Q: What does DFT-PBE give for the (11-20) surface of rhombohedral Ni2Cu5 (R-3m, No. 166) (5.1 Å thick)?
A: The magnetic moment per atom is 0.12 μB per atom.

Task: estimate the DFT-PBE result for the (110) surface of CsCl-type CoTi (6.3 Å thick).
Answer: magnetic moment per atom 0.03 μB per atom

Q: What does HSE03 give for theophrastite (H2NiO2)?
A: The magnetic moment per atom is 0.40 μB per atom.

Q: What does vdW-DF-cx give for CoNiH2 (P4/mmm)?
A: The magnetic moment per atom is 0.28 μB per atom.

Q: What does DFT-PBEsol give for monoclinic FePd5 (Cm, No. 8)?
A: The magnetic moment per atom is 0.80 μB per atom.

Q: What does DFT-PBE give for rhombohedral RuVO3 (R3c, No. 161)?
A: The magnetic moment per atom is 0.20 μB per atom.

Q: What does rev-vdW-DF2 give for monoclinic MnPSe3 (C2/m, No. 12)?
A: The magnetic moment per atom is 0.91 μB per atom.

Q: What does DFT-PBE give for monoclinic FeTeO4F (C2/c, No. 15) (remark: not the ground state)?
A: The magnetic moment per atom is 0.71 μB per atom.

Q: What does DFT-PBEsol give for the (100) surface of FeCoNi (I4mm) (3.7 Å film)?
A: The magnetic moment per atom is 1.76 μB per atom.

Q: What does LDA+U give for ilmenite-type NiTiO3?
A: The magnetic moment per atom is 0.40 μB per atom.
In the lab, it shows a saturation moment per atom of 0.446 μB (in a saturating field, 1.5 K, pulsed-field magnetisation).

Task: estimate the DFT-PBEsol result for tetragonal RuIrCo3 (I4mm, No. 107) (remark: doubtful).
Answer: magnetic moment per atom 0.84 μB per atom

Q: What does DFT-PBE give for a (0001) film of Ag (about 14 Å thick, with Ti for the outermost Ag)?
A: The magnetic moment per atom is 0.31 μB per atom.

Q: What does DFT-PBEsol give for the (110) surface of tetragonal MnNiAl2 (P4/mmm, No. 123) (9.9 Å thick)?
A: The magnetic moment per atom is 0.64 μB per atom.

Q: What does DFT-PBEsol give for L10 CoNi?
A: The magnetic moment per atom is 1.15 μB per atom.
Measurements on Co0.5Ni0.5 (alloy, Fm-3m) find a saturation moment per atom of 1.14 μB.

Task: estimate the DFT-PBE result for the (001) surface of Co (Fd-3m) (6.0 Å film).
Answer: magnetic moment per atom 1.79 μB per atom

Task: estimate the DFT-PBE result for the (100) surface of MgCoO2 (Pmn21) (8.2 Å film) (remark: not the ground state).
Answer: magnetic moment per atom 0.75 μB per atom

Task: estimate the PBE+D3(BJ) result for rhombohedral GeCrTe3 (R-3, No. 148).
Answer: magnetic moment per atom 0.60 μB per atom
Experimentally, it has a saturation moment per atom of 0.6 μB (layered van der Waals honeycomb, single crystal, 2 K, isothermal magnetization).

Task: estimate the DFT-PBE result for the (11-20) surface of trigonal Fe2VN3 (P3m1, No. 156) (4.5 Å thick) (remark: doubtful).
Answer: magnetic moment per atom 0.21 μB per atom

Q: What does DFT-PBEsol give for B20 MnSi?
A: The magnetic moment per atom is 0.48 μB per atom.
When it is measured, the saturation moment per atom is 0.2 μB (B20, spontaneous moment per Mn; helimagnetic in zero field).

Task: estimate the DFT (LDA) result for orthorhombic Ni6CuAu5 (Pmm2, No. 25) (remark: doubtful).
Answer: magnetic moment per atom 0.14 μB per atom

Q: What does DFT-PBE give for the (111) surface of Ni (Fm-3m) (4.0 Å film)?
A: The magnetic moment per atom is 0.72 μB per atom.

Q: What does RPBE+U give for the (001) surface of monoclinic KMnS2 (C2/c, No. 15) (4.9 Å thick)?
A: The magnetic moment per atom is 1.00 μB per atom.

Q: What does DFT-PBE give for the (100) surface of YTiSi (P4/nmm) (4.0 Å film) (remark: doubtful)?
A: The magnetic moment per atom is 0.40 μB per atom.

Task: estimate the DFT-PBEsol result for trigonal Eu3Zn6AsP5 (P31m, No. 157).
Answer: magnetic moment per atom 1.40 μB per atom